When UPtSn intermetallic (space group No. 189) is calculated with GGA-PBEsol, the formation energy is -0.4 eV/atom.
We ran rVV10 on RhNi4 intermetallic (space group No. 139) (-2% biaxial strain in the (001) plane) (remark: doubtful: differences from other cells or methods may come from unequal k-meshes, smearings or other settings) and found that its MAE per atom (> 0 for easy axis) is 0.025 meV atom⁻¹ and its magnetocrystalline anisotropy energy per unit volume (positive values favor an easy axis) is 0.339 MJ/m³.
When Ta4Mo3 intermetallic (space group No. 191) is calculated with HSE, the single-crystal elastic constant C33 is 360.5 GPa, the single-crystal elastic constant C44 is 41.59 GPa, the VRH Poisson's ratio is 0.370, the longitudinal acoustic velocity (polycrystalline average) is 4.813 km/s, the polycrystalline transverse sound velocity is 2.187 km/s and the elastic Debye temperature θD is 283.6 K.
We ran MACE-MPA-0 (machine-learned potential) on FePtAl intermetallic (space group No. 194) (remark: without LO-TO splitting) and found that its ω_max(Γ) is 311 cm^-1.
We ran r²SCAN on Zr2PdCu intermetallic (space group No. 123) (+1% uniaxial strain along [110]) and found that its strain averaged over the two transverse directions is -0.409 %.
We ran LDA on C16H24Br4CuN2 (space group C2) and found that its calculated band-gap energy is 0.7 eV.
We ran LDA on FeNi intermetallic (space group No. 51) and found that its net spin moment is 1.3 μ_B/atom. As measured, Fe0.5Ni0.5 (alloy, Fm-3m) has a saturation moment per atom of 1.65 μB (magnetisation).
When FePd4Ni4 intermetallic (space group No. 12) is calculated with SevenNet-l3i5 (machine-learned potential), the formation energy is 0.0 eV/atom.
When Cd2Ag4SiGeSe4Te4 (space group No. 5) is calculated with r²SCAN, the calculated minimum direct band gap is 0.683 eV.
We ran HSE on Mg2SbAs3 (space group No. 36) and found that its V/N is 28 Å³/atom.
We ran HSE on Y6Ga3O2 (space group I4/mmm) and found that its single-crystal elastic constant C33 is 135.3 GPa, its single-crystal elastic constant C44 is 31.67 GPa, its VRH Poisson's ratio is 0.265, its longitudinal acoustic velocity (polycrystalline average) is 5.051 km/s, its polycrystalline transverse sound velocity is 2.858 km/s and its elastic Debye temperature θD is 335.4 K.
When C18H4Cl4N4S4 (space group P-1) (at 0.5 GPa) is calculated with DD-r2SCANH (remark: doubtful: the k-mesh, or the interpolation on it, may be too coarse), the calculated band-gap energy is 2.3 eV.
When KAlSe2 (space group I-42d) is calculated with r²SCAN, the V/N is 29 Å³/atom.
When the titanium nickel silicide TiNi3Si2 (space group No. 12) is calculated with PET-OMat-S (machine-learned potential) (remark: without LO-TO splitting), the ω_max(Γ) is 477 cm^-1.
When HfTa2S2Se4 (space group No. 156) is calculated with HSE06+D3(BJ), the electronic density of states near the Fermi level (within about 0.2 eV) is 0.385 states/eV per atom.
We ran LDA on a sheet of ZrSn3Se8 (remark: doubtful) and found that its vacuum work function is 6.0 eV.
We ran r²SCAN on RuSn2 intermetallic (space group No. 140) (-2.4% uniaxial strain along [100], other dimensions held) and found that its calculated band-gap energy is 0.0 eV.
We ran MACE-MPA-0 (machine-learned potential) on Co2AlGa2 intermetallic (space group No. 164) (on the lattice of Co2AlSi2) and found that its compression modulus is 222 GPa.
We ran PET-MAD-S 1.6 (machine-learned potential) on Ti4C2AsSe (space group No. 187) and found that its V/N is 13 Å³/atom.
We ran GW (G0W0@PBEsol) on SnCa2GeO6 (space group No. 87) and found that its calculated minimum direct band gap is 3.988 eV and its median photon energy of the optical transitions is 10.84 eV.
When γ-elemental iron (-1.5% uniaxial strain along [110], other dimensions held) is calculated with MACE-MPA-0 (machine-learned potential), the E(ε) − E(0) is 1.533 meV atom⁻¹ and the stress along the uniaxial loading direction (positive for tension) is -3.386 GPa.
We ran PBEsol+SOC on Fe4Co4PtNi intermetallic (space group No. 38) (at 15 GPa) and found that its calculated band-gap energy is 0.0 eV.
We ran r²SCAN on copper cadmium germanium sulfide (Cu2CdGeS4) (space group No. 39) (remark: doubtful) and found that its harmonic mean of the directional hole effective masses is 0.339 m_e.
We ran MS-PBEl on the iron indium gallium selenide Fe2InGa3Se8 (space group No. 5) (spins ferromagnetic) and found that its net spin moment is 0.6 μ_B/atom.
When Th4N2Sb2SO (space group C222) is calculated with LAK, the effective mass of electrons is 0.45 m_e.
We ran LDA on CoAg intermetallic (space group No. 166) (spins alternating (11-20) planes) and found that its electronic density of states near the Fermi level (within about 0.4 eV) is 1.619 states/eV per atom and its highest spin moment of any atom is 1.324 μB.
We ran LAK on PbSiP2 (space group No. 156) (-4.5% biaxial strain in the (0001) plane, other dimensions held) and found that its electronic density of states near the Fermi level (within about 0.2 eV) is 0.145 states/eV per atom.
When Ta4CoFe3 intermetallic (space group No. 123) is calculated with r²SCAN, the formation energy is -0.1 eV/atom.
We ran PET-OMat-S (machine-learned potential) on Pt3PdNi4 (space group P4mm) (remark: without LO-TO splitting) and found that its ω_max(Γ) is 251 cm^-1.
We ran r2SCAN0 on ZrSiS4 (space group No. 88) and found that its calculated minimum direct band gap is 2.829 eV.
We ran LDA on Y2IrPd3 intermetallic (space group No. 166) (remark: doubtful: it includes the strain energy of another functional's geometry) and found that its formation energy is -0.8 eV/atom.
We ran HSE06+D3 on W3Se3S2Te (space group No. 8) (+4.5% shear strain between [100] and [010]) and found that its energy at which optical absorption first reaches 10 per micrometre is 2.386 eV, its power reflection coefficient at 589 nm is 35.28 %, its real part of the complex refractive index at 589 nm is 3.925, its extinction coefficient k at 589 nm is 0.038, its real part of the complex refractive index at 193 nm is 2.524 and its extinction coefficient k at 193 nm is 2.242.